Calculated properties

Calculations on gallium phosphide (R-3m) with MACE-MPA-0 (machine-learned potential) yield an atomic volume of 20.6 Å³/atom. Measurements on GaP (F-43m) find a volume of 20.24 Å³/atom (diffraction). With r2SCAN, we obtain for antiperovskite Co3SnC (Pm-3m) (-1.2% biaxial strain in the (001) plane) an electronic DOS in a window of about ±0.2 eV centered on the Fermi energy of 0.394 states/eV per atom, a DOS spin polarization near EF of -38.54 % and a highest spin moment of any atom of 1.026 Bohr magnetons.